Relaxed structures from a DFT study of Re on Ca's site in CaF2 (Fm-3m)

They can include metastable forms and reference structures, such as a clean host or a free molecule. Learned potentials proposed many of the starting structures, and made any amorphous part.

A periodic cell (Ca38F78Re, atomic moments summing to 2.9 μB), relaxed in r2SCAN:
117
Lattice="-8.1575 5.4383 8.1575 -8.1575 -8.1575 5.4383 8.1575 5.4383 8.1575" pbc="T T T"
Ca -2.8 0.004 2.814
F -4.081 -4.078 4.076
F -4.101 -1.362 4.104
F -1.385 -1.367 4.052
F -4.096 1.366 4.096
F -1.38 1.368 4.052
F 1.343 1.355 4.133
Ca -5.471 -5.481 5.44
Ca -2.726 -2.742 5.447
Ca -0.017 0.001 5.44
Ca -2.725 2.742 5.449
Ca 2.71 2.694 5.43
Ca -5.453 -0.001 5.465
F -6.709 3.955 6.667
F -9.441 -6.755 6.833
F -4.088 -4.083 6.796
F -6.82 -4.027 6.791
F -6.818 -1.36 6.796
F -4.081 -1.359 6.794
F -1.375 -1.359 6.797
F -6.821 1.307 6.799
F -4.089 1.364 6.797
F -1.363 1.37 6.785
F 1.353 1.354 6.812
F 4.11 4.044 6.768
F -4.032 4.088 6.799
F -1.325 4.082 6.795
F 1.401 4.083 6.802
F -6.71 -6.674 6.925
Ca -5.452 -2.717 8.125
Ca -2.727 0.024 8.144
Ca 0.018 2.732 8.146
Ca -8.087 -5.399 8.196
Ca -8.175 -0.005 8.156
Ca -5.472 2.762 8.152
Ca -2.706 5.438 8.156
Re 7.127 5.438 8.156
F -9.503 -4.063 9.524
F -6.775 -4.066 9.534
F -4.098 -4.084 9.494
F -9.521 -1.35 9.527
F -6.804 -1.376 9.509
F -4.101 -1.357 9.488
F -1.386 -1.352 9.537
F -6.817 1.302 9.513
F -9.538 1.384 9.523
F -4.081 1.358 9.513
F -1.348 1.37 9.499
F 1.382 1.378 9.5
F 4.111 4.049 9.55
F -4.036 4.084 9.507
F -1.324 4.077 9.511
F 1.399 4.087 9.511
F -9.446 4.04 9.558
F -6.713 3.951 9.634
Ca -2.8 -2.722 10.777
Ca -5.449 0.007 10.849
Ca 0.07 0.041 10.835
Ca -5.471 5.434 10.831
Ca -8.14 -2.711 10.888
Ca -10.883 -0.015 10.899
Ca -8.088 2.679 10.914
Ca -2.726 2.733 10.851
Ca 2.708 2.712 10.899
Ca 0.017 5.43 10.862
F -12.193 -1.365 12.245
F -9.482 -1.358 12.237
F -6.757 -1.366 12.24
F -4.046 -1.331 12.198
F -1.288 -1.319 12.194
F -6.776 1.342 12.246
F -1.381 1.335 12.224
F -4.099 1.381 12.229
F 1.341 1.417 12.238
F -4.087 4.08 12.229
F -1.364 4.069 12.224
F 1.353 4.095 12.237
F -4.08 6.797 12.237
F -1.347 6.782 12.223
F 1.38 6.786 12.217
F -9.506 1.35 12.252
F -6.821 4.082 12.286
Ca -5.384 -2.719 13.594
Ca -8.141 -0.013 13.603
Ca -2.8 0.096 13.589
Ca -5.453 2.75 13.595
Ca -0.018 2.723 13.591
Ca -2.725 5.428 13.57
Ca 0.07 8.118 13.554
F -12.191 -1.369 14.948
F -6.756 -1.363 14.945
F -6.804 1.365 14.939
F -1.385 6.821 14.948
F -1.286 9.475 14.915
F -9.482 -1.362 14.956
F -4.046 -1.325 14.982
F -9.521 1.349 14.963
F -1.386 1.337 14.961
F -4.1 1.387 14.955
F -6.817 4.079 14.953
F -4.08 4.078 14.954
F -1.374 4.078 14.952
F -4.099 6.771 14.951
Ca -10.884 -0.022 16.3
Ca -5.448 0.025 16.32
Ca -8.176 2.718 16.309
Ca -2.725 2.729 16.336
Ca -5.452 5.408 16.312
Ca -2.8 8.061 16.318
F -6.816 1.364 17.614
F -6.82 4.076 17.621
F -9.54 1.352 17.699
F -4.081 1.359 17.672
F -4.086 4.076 17.676
F -4.098 6.775 17.681
Ca -5.471 2.722 19.074
F -6.71 4.207 20.267

A periodic cell (Ca38F78Re, charge +2, atomic moments summing to 1 μB), relaxed in r2SCAN:
117
Lattice="-8.1575 5.4383 8.1575 -8.1575 -8.1575 5.4383 8.1575 5.4383 8.1575" pbc="T T T"
Re 0 0 0
F -1.2 -1.196 1.218
Ca -2.758 -0.001 2.762
F -1.365 -1.361 4.018
F -1.366 1.375 4.002
F 1.366 1.375 4
F -4.074 -4.076 4.083
F -4.082 -1.363 4.081
F -4.084 1.355 4.083
Ca -5.404 -5.4 5.44
Ca -5.443 -0.018 5.439
Ca 0.001 0.002 5.418
Ca -2.723 2.726 5.431
Ca 2.723 2.723 5.431
Ca -2.719 -2.718 5.456
F -6.962 -6.956 6.653
F -6.793 -4.139 6.799
F -4.081 -4.079 6.801
F -6.814 -1.36 6.799
F -4.079 -1.358 6.796
F -1.347 -1.359 6.797
F -6.793 1.42 6.794
F -4.081 1.361 6.795
F -1.358 1.362 6.756
F 1.358 1.361 6.758
F -4.152 4.074 6.789
F -1.385 4.09 6.794
F 1.387 4.09 6.792
F 4.153 4.075 6.791
F -6.959 4.235 6.945
Ca -2.719 0 8.138
Ca 0 2.734 8.131
Ca -8.158 -5.386 8.199
Ca -5.442 -2.701 8.154
Ca -8.157 0.021 8.161
Ca -5.404 2.681 8.156
Ca -2.739 5.438 8.155
Ca 2.739 5.439 8.159
F -6.96 4.242 9.378
F -9.514 -4.055 9.52
F -6.8 -4.054 9.521
F -4.085 -4.074 9.511
F -4.082 -1.355 9.516
F -9.515 -1.318 9.519
F -6.798 -1.318 9.517
F -9.522 1.44 9.531
F -6.794 1.44 9.532
F -4.075 1.358 9.51
F -1.359 1.363 9.494
F 1.359 1.362 9.492
F -4.152 4.072 9.523
F -1.386 4.074 9.505
F 1.384 4.074 9.507
F 4.152 4.071 9.521
F -1.365 -1.356 9.572
Ca -2.757 -2.717 10.833
Ca 0.001 0.042 10.822
Ca -8.158 -2.691 10.891
Ca -10.879 0.007 10.881
Ca -5.436 0.009 10.881
Ca -8.158 2.677 10.931
Ca -2.722 2.71 10.872
Ca 2.722 2.712 10.872
Ca -5.4 5.437 10.92
Ca 0.001 5.411 10.862
F -12.309 -1.352 12.232
F -9.541 -1.354 12.246
F -6.771 -1.355 12.248
F -4.005 -1.353 12.23
F -1.363 1.279 12.221
F 1.365 1.279 12.222
F -4.082 1.362 12.243
F -1.359 4.037 12.236
F 1.358 4.037 12.234
F -6.792 4.075 12.18
F -4.075 4.074 12.237
F -4.072 6.793 12.242
F -1.357 6.773 12.231
F 1.356 6.774 12.233
F -9.516 1.357 12.261
F -6.798 1.357 12.259
F -1.197 -1.522 12.375
Ca -8.157 -0.015 13.622
Ca -2.753 0.039 13.597
Ca -5.438 2.719 13.615
Ca 0 2.699 13.592
Ca -2.715 5.42 13.599
Ca 0 8.105 13.554
F -1.198 -1.516 14.808
F -12.31 -1.355 14.962
F -9.544 -1.371 14.961
F -6.772 -1.371 14.959
F -4.005 -1.355 14.964
F -1.364 1.299 14.959
F -9.515 1.358 14.994
F -6.799 1.358 14.997
F -4.076 1.358 14.958
F -6.81 4.078 14.956
F -4.078 4.077 14.957
F -1.343 4.079 14.954
F -4.076 6.798 14.952
F -1.364 6.858 14.954
F -1.196 9.675 15.1
Ca -10.88 -0.004 16.322
Ca -5.434 -0.007 16.322
Ca -8.159 2.717 16.335
Ca -2.714 2.737 16.314
Ca -5.438 5.438 16.297
Ca -2.753 8.119 16.314
F -4.074 1.364 17.67
F -6.792 4.081 17.735
F -4.075 4.082 17.672
F -4.083 6.795 17.67
F -9.523 1.344 17.753
F -6.791 1.344 17.751
Ca -5.399 2.721 18.991
F -6.957 3.915 20.535

A periodic cell (Ca38F78Re, charge +4, atomic moments summing to 1 μB), relaxed in r2SCAN:
117
Lattice="-8.1575 5.4383 8.1575 -8.1575 -8.1575 5.4383 8.1575 5.4383 8.1575" pbc="T T T"
Ca -2.886 -0.008 2.871
F -1.37 -1.365 3.942
F -1.384 1.396 3.896
F 1.373 1.413 3.919
F -4.047 -4.043 4.074
F -4.121 -1.375 4.125
F -4.126 1.375 4.126
Ca -5.33 -5.313 5.432
Ca 0 0.012 5.38
Ca -2.709 2.736 5.425
Ca 2.724 2.748 5.431
Ca -2.704 -2.708 5.478
Ca -5.469 -0.024 5.454
F -8.905 -6.623 6.428
F -1.349 1.364 6.694
F 1.348 1.368 6.696
F -6.796 -4.206 6.793
F -4.065 -4.044 6.801
F -4.08 -1.351 6.794
F -1.331 -1.352 6.791
F -6.831 -1.348 6.798
F -4.067 1.344 6.789
F -6.798 1.509 6.795
F -4.137 4.053 6.761
F -1.383 4.113 6.791
F 1.43 4.113 6.788
F 4.258 4.084 6.778
F -6.614 4.77 7.206
Ca -5.472 -2.676 8.137
Ca -2.703 0.011 8.109
Ca 0.001 2.77 8.079
Ca -8.157 0.061 8.17
Ca -5.329 2.617 8.152
Ca -8.167 -5.243 8.3
F 6.622 4.776 9.128
F -7.495 3.986 9.227
F -1.363 1.411 9.432
F 1.371 1.403 9.419
F -4.128 -4.078 9.459
F -6.81 -1.278 9.514
F -4.121 -1.324 9.463
F -9.506 -1.244 9.523
F -4.049 1.346 9.515
F -4.263 4.081 9.531
F -1.435 4.083 9.487
F 1.376 4.081 9.486
F 4.141 4.055 9.541
F -9.521 -3.983 9.559
F -6.799 -3.989 9.554
F -1.372 -1.336 9.625
F -6.766 1.466 9.568
F -9.526 1.559 9.561
Ca -2.886 -2.694 10.711
Ca 0.011 0.168 10.693
Ca -0.009 5.368 10.831
Ca -8.157 -2.631 10.92
Ca -10.88 0.024 10.895
Ca -5.443 0.012 10.891
Ca -2.723 2.715 10.858
Ca 2.709 2.725 10.859
Ca -5.277 5.461 11.039
Ca -8.14 2.561 11.072
F -6.776 4.086 12.126
F -12.406 -1.342 12.223
F -4.002 -1.322 12.21
F -1.369 1.183 12.197
F 1.388 1.288 12.181
F -4.099 1.403 12.231
F -1.352 3.983 12.232
F 1.346 4.024 12.234
F -1.373 6.717 12.189
F 1.358 6.727 12.193
F -9.583 -1.344 12.261
F -6.77 -1.345 12.266
F -9.521 1.325 12.328
F -6.78 1.328 12.336
F -4.04 4.066 12.273
F -4.035 6.822 12.3
F -1.447 -1.99 12.504
F 0.742 -1.201 12.585
Ca -0.018 7.972 13.44
Ca -10.923 -2.71 13.595
Ca -5.393 -2.711 13.594
Re 0 -2.689 13.599
Ca -2.83 0.122 13.597
Ca -5.451 2.729 13.645
Ca -0.001 2.684 13.582
Ca -2.694 5.402 13.614
Ca -8.154 -0.036 13.674
F -14.875 -1.968 14.689
F -1.393 6.867 14.946
F -9.549 -1.375 14.96
F -6.733 -1.376 14.961
F -12.316 -1.321 14.983
F -3.913 -1.345 14.974
F -1.389 1.327 14.97
F -4.104 1.384 14.959
F -6.828 4.087 14.96
F -4.081 4.09 14.96
F -1.322 4.094 14.956
F -4.108 6.793 14.954
F -9.508 1.371 15.054
F -6.811 1.37 15.066
F -0.653 9.405 15.276
Ca -10.876 -0.005 16.32
Ca -5.435 -0.007 16.322
Ca -2.692 2.776 16.3
Ca -5.454 5.443 16.276
Ca -2.831 8.057 16.32
Ca -8.156 2.726 16.373
F -4.03 1.353 17.616
F -4.04 4.108 17.643
F -4.102 6.772 17.681
F -9.544 1.339 17.843
F -6.778 4.083 17.807
F -6.78 1.322 17.859
Ca -5.273 2.714 18.883

A periodic cell (Ca38F78Re, charge -4, atomic moments summing to 2.8 μB), relaxed in r2SCAN with forces of up to 0.11 eV/Å left:
117
Lattice="-8.1575 5.4383 8.1575 -8.1575 -8.1575 5.4383 8.1575 5.4383 8.1575" pbc="T T T"
F -1.475 -1.466 1.481
Ca -2.696 0.004 2.706
F -3.97 -3.978 4.094
F -1.36 -1.363 4.124
F -4.084 -1.316 4.095
F -4.083 1.383 4.073
F -1.377 1.324 4.159
F 1.287 1.273 4.182
Re -7.483 -7.492 5.416
Ca -5.428 -5.438 5.429
Ca -2.703 -2.689 5.439
Ca -2.7 2.722 5.417
Ca 2.699 2.678 5.378
Ca -5.431 0.04 5.456
Ca -0.002 -0.014 5.462
F -6.618 3.884 6.6
F -3.996 -3.983 6.786
F -6.891 -3.81 6.798
F -1.365 -1.356 6.801
F -6.786 -1.268 6.808
F -4.074 -1.326 6.813
F -6.809 1.334 6.814
F 1.365 1.342 6.845
F -4.057 1.365 6.806
F -1.359 1.352 6.844
F -1.299 4.046 6.788
F -3.967 4.056 6.802
F 1.354 4.055 6.821
F 4.022 4.068 6.801
F -5.725 -5.734 7.771
Ca -8.005 -5.483 7.978
Ca -5.431 2.783 8.148
Ca -5.44 -2.786 8.154
Ca -8.158 0.004 8.172
Ca -2.705 -0.002 8.204
Ca 0.01 2.692 8.186
Ca -2.636 5.395 8.158
Ca 2.712 5.43 8.164
F -9.505 -4.103 9.495
F -4.066 -4.065 9.548
F -9.509 -1.379 9.534
F -6.792 -1.388 9.515
F -4.1 -1.363 9.518
F -1.388 -1.395 9.451
F -9.515 1.315 9.517
F -6.801 1.282 9.518
F -4.082 1.354 9.522
F -1.361 1.351 9.55
F 1.333 1.422 9.508
F -3.978 4.052 9.508
F -1.296 4.067 9.54
F 1.359 4.099 9.54
F 4.032 4.091 9.524
F -6.813 -4.062 9.579
F -6.633 3.866 9.687
Ca -5.479 5.587 10.684
Ca -8.148 -2.743 10.858
Ca -2.697 -2.716 10.89
Ca -10.933 0.006 10.886
Ca -5.434 -0.01 10.872
Ca -8.16 2.75 10.853
Ca -2.716 2.723 10.884
Ca 2.73 2.671 10.909
Ca 0.017 5.48 10.894
Ca 0.167 -0.038 11.097
F -1.587 -1.173 12.047
F -9.41 -1.367 12.228
F -6.791 -1.375 12.233
F -4.151 -1.373 12.25
F -6.781 1.349 12.22
F -9.483 1.355 12.229
F -4.083 1.359 12.238
F -4.088 4.088 12.223
F -1.383 4.152 12.237
F 1.365 4.198 12.24
F -1.359 6.821 12.237
F 1.365 6.842 12.245
F -11.963 -1.418 12.277
F -1.373 1.469 12.254
F 1.322 1.63 12.308
F -6.83 4.058 12.295
F -4.042 6.776 12.281
Ca -8.139 0.006 13.579
Ca -2.671 0.004 13.601
Ca -5.437 2.757 13.569
Ca -0.04 2.803 13.608
Ca -2.756 5.462 13.61
Ca -0.005 8.211 13.604
F -1.467 9.43 14.835
F -11.964 -1.431 14.921
F -9.502 1.351 14.919
F -6.791 1.374 14.91
F -1.398 1.453 14.945
F -4.153 -1.354 14.956
F -9.412 -1.348 14.958
F -6.785 -1.337 14.957
F -4.096 1.376 14.953
F -6.794 4.075 14.969
F -4.099 4.085 14.96
F -1.394 4.126 14.981
F -4.102 6.791 14.986
F -1.36 6.779 14.959
F -1.577 -1.187 15.15
Ca -10.942 0.001 16.302
Ca -5.438 0.04 16.332
Ca -8.178 2.703 16.312
Ca -2.721 2.7 16.33
Ca -2.685 8.204 16.308
Ca -5.466 5.418 16.442
F -9.541 1.349 17.611
F -6.827 1.361 17.593
F -6.895 4.005 17.605
F -4.022 4.054 17.628
F -4.084 1.372 17.695
F -4.048 6.841 17.655
Ca -5.472 2.889 19.224
F -5.674 5.199 19.361

A periodic cell (Ca19F40Re, charge -3, atomic moments summing to 3.6 μB), relaxed in r2SCAN with forces of up to 0.15 eV/Å left:
60
Lattice="-2.7192 5.4383 8.1575 8.1575 5.4383 2.7192 -8.1575 5.4383 -2.7192" pbc="T T T"
F -5.782 7.81 -0.326
Ca -5.52 5.527 -0.068
Ca -2.743 8.149 -0.068
Ca -2.696 2.661 0.055
Re 0.031 0.566 0.591
F -1.342 4.207 1.189
F -4.173 4.085 1.263
F 1.237 4.177 1.255
F -4.005 6.728 1.327
F -1.35 6.788 1.284
F -4.079 9.493 1.321
F 4.035 6.745 1.359
F 1.343 6.769 1.352
F -1.445 9.38 1.407
F 1.451 9.374 1.441
F -6.826 6.654 1.553
Ca -2.706 5.334 2.623
Ca -5.407 8.1 2.616
Ca 2.657 5.306 2.66
Ca -0.014 8.142 2.688
Ca -2.621 10.965 2.655
Ca -0.009 2.689 2.752
F -4.063 6.74 3.974
F 3.925 6.661 3.964
F -1.391 6.758 3.975
F -9.391 9.383 3.976
F -6.733 9.452 4.049
F -4.029 9.479 3.984
F -1.349 4.124 4.072
F 1.316 4.083 4.139
F 1.301 6.753 4.051
F 1.343 9.445 4.111
F -1.347 9.484 4.09
F -4.095 12.173 4.07
F -1.29 12.139 4.27
F 5.805 7.776 5.042
Ca -2.722 8.116 5.38
Ca 2.759 8.09 5.381
Ca -5.397 10.792 5.372
Ca -2.692 13.597 5.399
Ca -0.023 5.423 5.464
Ca 0.018 10.773 5.502
F -4.202 6.901 6.617
F -1.268 6.891 6.62
F -4.042 9.514 6.709
F 4.072 9.491 6.721
F -6.664 12.111 6.672
F -4.04 12.197 6.723
F 1.391 6.736 6.756
F 1.376 9.425 6.806
F -6.741 9.464 6.765
F -1.364 9.49 6.794
F -1.316 12.194 6.839
F 1.384 12.195 6.842
Ca 2.745 10.844 8.147
Ca -2.724 10.903 8.077
Ca 0.014 13.582 8.163
Ca -0.075 8.072 8.255
F 3.987 9.387 9.373
F 1.354 9.524 9.444

A periodic cell (Ca38F78Re, charge -3, atomic moments summing to 3.6 μB), relaxed in r2SCAN:
117
Lattice="-8.1575 5.4383 8.1575 -8.1575 -8.1575 5.4383 8.1575 5.4383 8.1575" pbc="T T T"
F -1.468 -1.494 1.465
Ca -2.635 0.126 2.683
F -4.103 -4.086 4.074
F -1.367 -1.379 4.122
F -4.08 -1.337 4.069
F -4.13 1.337 4.112
F -1.317 1.284 4.289
F 1.3 1.272 4.288
Ca -2.744 -2.708 5.407
Ca -5.448 0.025 5.444
Ca -2.717 2.705 5.377
Ca 2.695 2.704 5.371
Ca -0.013 -0.054 5.505
Ca -5.547 -5.469 5.564
Re -8.133 -7.561 6.056
F -6.885 -3.882 6.72
F -6.695 3.995 6.684
F -4.051 -4.025 6.75
F -4.105 -1.353 6.793
F -1.395 -1.39 6.817
F -6.804 -1.293 6.795
F -6.817 1.353 6.798
F -4.087 1.363 6.806
F -4.028 4.063 6.777
F -1.346 4.057 6.807
F 1.322 4.056 6.806
F 4.007 4.065 6.779
F -1.38 1.345 6.878
F 1.352 1.348 6.881
F -5.786 -5.723 7.867
Ca -5.472 -2.789 8.141
Ca -5.471 2.76 8.146
Ca -2.72 5.407 8.13
Ca 2.688 5.405 8.129
Ca -8.164 -5.389 8.212
Ca -8.172 0.008 8.158
Ca -2.751 -0.007 8.17
Ca -0.012 2.703 8.177
F -4.072 -4.056 9.526
F -9.538 -1.359 9.518
F -6.809 -1.359 9.513
F -4.105 -1.366 9.501
F -1.363 -1.357 9.468
F -9.533 1.314 9.518
F -6.81 1.314 9.517
F -4.098 1.359 9.517
F -1.389 1.369 9.531
F 1.359 1.369 9.536
F -4.065 4.072 9.503
F -1.356 4.082 9.521
F 1.327 4.083 9.525
F 4.036 4.072 9.503
F -9.517 -4.005 9.586
F -6.828 -4.003 9.602
F -6.725 3.944 9.617
Ca -5.552 5.577 10.834
Ca -8.172 -2.698 10.89
Ca -2.714 -2.711 10.9
Ca -10.914 -0.009 10.879
Ca -5.435 -0.009 10.877
Ca -0.015 0.021 10.901
Ca -8.173 2.736 10.87
Ca -2.76 2.738 10.882
Ca 2.728 2.735 10.884
Ca -0.016 5.487 10.872
F -1.491 -1.213 12.09
F -12.211 -1.373 12.224
F -9.518 -1.357 12.236
F -6.827 -1.359 12.236
F -4.135 -1.371 12.221
F -9.536 1.346 12.228
F -6.809 1.342 12.224
F -4.083 1.353 12.238
F -1.372 1.445 12.211
F 1.346 1.443 12.222
F -4.108 4.097 12.225
F -1.39 4.145 12.212
F 1.36 4.147 12.21
F -1.367 6.832 12.227
F 1.344 6.832 12.227
F -6.823 4.053 12.279
F -4.043 6.771 12.275
Ca -0.015 2.8 13.543
Ca -8.173 0.009 13.595
Ca -5.447 2.73 13.564
Ca -2.735 5.464 13.602
Ca -0.015 8.214 13.617
Ca -2.65 -0.019 13.707
F -1.483 9.439 14.844
F -12.132 -1.44 14.867
F -9.511 -1.352 14.946
F -6.837 -1.352 14.943
F -4.217 -1.442 14.869
F -9.535 1.349 14.924
F -6.816 1.35 14.925
F -4.143 1.408 14.917
F -1.336 1.572 14.859
F -4.084 4.087 14.95
F -6.79 4.05 14.972
F -1.38 4.151 14.953
F -4.099 6.801 14.963
F -1.367 6.797 14.96
F -2.348 -0.332 15.971
Ca -10.973 -0.008 16.289
Ca -5.38 -0.012 16.29
Ca -8.173 2.697 16.306
Ca -2.719 2.66 16.298
Ca -5.438 5.435 16.328
Ca -2.712 8.199 16.303
F -9.538 1.367 17.612
F -6.806 1.366 17.609
F -6.825 4.082 17.624
F -4.111 1.376 17.681
F -4.086 4.072 17.655
F -4.087 6.798 17.675
Ca -5.468 2.726 19.055
F -6.698 4.223 20.237

A periodic cell (Ca19F40Re, charge -3, atomic moments summing to 3.6 μB), relaxed in r2SCAN with forces of up to 0.25 eV/Å left:
60
Lattice="-2.7192 5.4383 8.1575 8.1575 5.4383 2.7192 -8.1575 5.4383 -2.7192" pbc="T T T"
F -4.142 6.81 -1.363
F -6.829 7.022 -1.34
Ca -2.805 2.7 -0.014
Ca -5.522 5.266 -0.044
Ca -0.073 5.444 -0.019
Ca -2.799 8.185 -0.008
Re 0.514 10.426 0.589
F -1.402 4.095 1.291
F -1.449 6.734 1.276
F 1.184 6.746 1.305
F -4.174 6.832 1.33
F -4.272 9.586 1.324
F -4.027 4.141 1.411
F 3.977 4.11 1.389
F 1.298 4.152 1.381
F -6.857 6.848 1.356
F -1.773 9.21 1.681
F 2.498 8.361 2.575
Ca -0.096 2.764 2.717
Ca -2.75 5.514 2.675
Ca 2.611 5.572 2.704
Ca -5.503 8.206 2.685
Ca 0.067 8.271 2.737
Ca -2.718 10.899 2.738
F -9.291 9.271 3.778
F -1.461 4.163 3.98
F -4.125 6.835 4.027
F -1.41 6.859 4.017
F 1.244 4.113 4.074
F 4.029 6.768 4.121
F -4.086 9.54 4.055
F -6.737 9.599 4.058
F -4.089 12.287 4.057
F -1.404 12.3 4.149
F 1.252 6.779 4.17
F 6.626 6.922 4.19
F -1.39 9.6 4.222
F 1.269 9.634 4.304
Ca 2.689 8.206 5.35
Ca -5.445 10.937 5.401
Ca -0.057 5.465 5.468
Ca -2.739 8.161 5.456
Ca -0.056 10.971 5.514
Ca -2.78 13.65 5.459
F -4.201 6.938 6.7
F -1.269 6.94 6.675
F -6.626 9.584 6.73
F -4.054 9.572 6.745
F 1.397 6.877 6.802
F 4.03 9.565 6.755
F -4.135 12.245 6.765
F -1.439 12.212 6.841
F 1.326 12.318 6.817
F -1.378 9.562 6.854
F 1.346 9.588 6.862
Ca -0.02 8.202 8.145
Ca 2.72 10.907 8.187
Ca -0.061 13.693 8.305
F 3.908 9.437 9.418
F 1.334 12.173 9.475

A periodic cell (Ca38F78Re, charge -3, atomic moments summing to 3.6 μB), relaxed in r2SCAN:
117
Lattice="-8.1575 5.4383 8.1575 -8.1575 -8.1575 5.4383 8.1575 5.4383 8.1575" pbc="T T T"
F -1.725 -1.716 1.699
Ca -2.698 -0.018 2.732
F -4.081 -4.07 4.07
F -4.103 -1.359 4.088
F -4.089 1.361 4.077
F 1.351 1.357 4.127
F -1.375 -1.325 4.21
F -1.377 1.373 4.169
Ca -5.438 -5.463 5.432
Ca -2.713 -2.719 5.418
Ca 2.717 2.686 5.428
Ca -5.445 0.02 5.453
Ca -0.015 0.021 5.478
Ca -2.743 2.72 5.465
F -6.521 3.781 6.489
F -4.076 -4.071 6.796
F -6.803 -4.035 6.802
F -6.792 -1.398 6.787
F -4.082 -1.368 6.792
F -1.369 -1.373 6.829
F -6.835 1.246 6.78
F -4.084 1.354 6.801
F -1.371 1.366 6.848
F 1.361 1.359 6.842
F -3.968 4.112 6.794
F -1.317 4.071 6.805
F 1.346 4.052 6.799
F 4.018 4.064 6.795
F -6.733 -6.621 6.875
Ca -8.179 -0.05 8.131
Ca -8.174 -5.478 8.17
Ca -5.436 -2.736 8.163
Ca -2.713 -0.028 8.164
Ca -0.005 2.707 8.192
Ca -5.456 2.771 8.301
Re -7.613 4.944 8.714
F -6.881 1.204 9.441
F -9.531 -4.097 9.527
F -6.801 -4.1 9.524
F -4.087 -4.094 9.521
F -9.525 -1.434 9.514
F -6.794 -1.419 9.514
F -4.086 -1.388 9.516
F -1.353 -1.377 9.489
F -9.539 1.218 9.461
F -3.996 1.267 9.477
F -1.344 1.349 9.543
F 1.362 1.35 9.534
F -3.872 4.124 9.468
F -1.306 4.074 9.528
F 1.332 4.076 9.524
F 3.958 4.101 9.491
F -5.581 2.85 10.737
Ca -5.502 5.234 10.816
Ca -8.148 -2.742 10.87
Ca -2.7 -2.723 10.913
Ca -10.861 0.013 10.859
Ca -0.008 -0.038 10.921
Ca -5.451 0.09 10.863
Ca -2.801 2.703 10.885
Ca 2.719 2.726 10.872
Ca -8.031 2.768 10.87
Ca -0.007 5.434 10.886
F -1.468 -1.265 12.143
F -9.49 -1.357 12.215
F -6.823 -1.385 12.224
F -4.14 -1.377 12.226
F -12.166 -1.335 12.227
F -9.53 1.358 12.23
F -1.351 1.398 12.248
F 1.361 1.413 12.245
F -1.347 4.09 12.235
F 1.361 4.1 12.235
F -4.084 6.787 12.241
F -1.366 6.793 12.226
F 1.356 6.798 12.218
F -6.843 1.261 12.307
F -4.026 1.288 12.29
F -3.995 4.103 12.32
F -6.857 4.121 12.443
Ca -5.436 2.706 13.502
Ca -10.852 -2.697 13.582
Ca -5.463 -2.716 13.578
Ca -2.688 -0.059 13.606
Ca -8.175 -0.007 13.595
Ca -0.007 2.714 13.59
Ca -2.725 5.445 13.601
Ca -0.006 8.155 13.619
F -1.499 9.379 14.825
F -6.826 -1.365 14.949
F -12.2 -1.35 14.949
F -9.533 1.345 14.937
F -6.799 1.356 14.926
F -1.384 4.047 14.942
F -1.374 6.735 14.939
F -9.507 -1.358 14.962
F -4.139 -1.372 14.953
F -4.084 1.35 14.956
F -1.354 1.386 14.964
F -6.792 4.073 15.008
F -4.089 4.064 14.975
F -4.095 6.776 14.964
F -1.494 -1.254 15.106
Ca -10.905 -0.02 16.321
Ca -5.449 0.004 16.303
Ca -8.155 2.711 16.302
Ca -2.74 2.691 16.308
Ca -5.444 5.413 16.333
Ca -2.703 8.148 16.317
F -9.527 1.353 17.619
F -6.817 1.369 17.572
F -4.09 1.351 17.673
F -6.805 4.067 17.657
F -4.071 4.072 17.675
F -4.101 6.791 17.679
Ca -5.441 2.715 19.076
F -6.667 4.208 20.279

A periodic cell (Ca19F40Re, charge -3, atomic moments summing to 3.6 μB), relaxed in r2SCAN with forces of up to 0.16 eV/Å left:
60
Lattice="-2.7192 5.4383 8.1575 8.1575 5.4383 2.7192 -8.1575 5.4383 -2.7192" pbc="T T T"
Ca -2.759 2.732 -0.058
Ca -5.555 5.43 -0.086
Ca -2.725 8.188 -0.052
Ca -0.004 5.44 0.005
Re 0.541 0.585 0.351
F -4.118 4.072 1.285
F -1.384 4.145 1.293
F -4.091 6.801 1.301
F -1.394 6.784 1.262
F -4.14 9.537 1.344
F 1.358 4.045 1.416
F 4.019 4.098 1.35
F 1.293 6.701 1.364
F -6.706 6.894 1.385
F -1.547 9.351 1.425
F 1.601 9.156 1.551
F 0.077 10.992 2.517
Ca -2.752 5.422 2.621
Ca -0.042 2.627 2.661
Ca 2.659 5.436 2.706
Ca -5.403 8.182 2.704
Ca -0.049 8.23 2.732
Ca -2.608 10.864 2.724
F -1.461 6.752 3.88
F -9.371 9.403 3.904
F -1.387 4.092 3.981
F -4.101 6.781 4.008
F 1.306 6.801 4.046
F 3.948 6.775 4.036
F -3.999 12.235 4.047
F 1.32 4.085 4.087
F -6.723 9.505 4.058
F -4.041 9.507 4.071
F -1.41 9.499 4.169
F 1.399 9.5 4.191
F -1.367 12.289 4.225
F 6.402 7.087 4.288
Ca -0.01 5.459 5.42
Ca 2.711 8.126 5.426
Ca -5.391 10.879 5.43
Ca 0.01 10.874 5.389
Ca -2.718 13.651 5.446
Ca -2.695 8.114 5.49
F -0.647 7.479 6.04
F -4.292 6.931 6.617
F -6.726 9.549 6.739
F 4.071 9.521 6.717
F 1.549 6.731 6.809
F -4.053 9.55 6.769
F 1.382 9.517 6.816
F -4.06 12.228 6.755
F 1.364 12.232 6.769
F -6.768 12.261 6.801
F -1.365 12.259 6.832
F -1.354 9.689 6.854
Ca -0.054 8.116 8.107
Ca 2.704 10.862 8.147
Ca 0.004 13.606 8.105
F 3.97 9.451 9.39
F 1.269 12.23 9.485
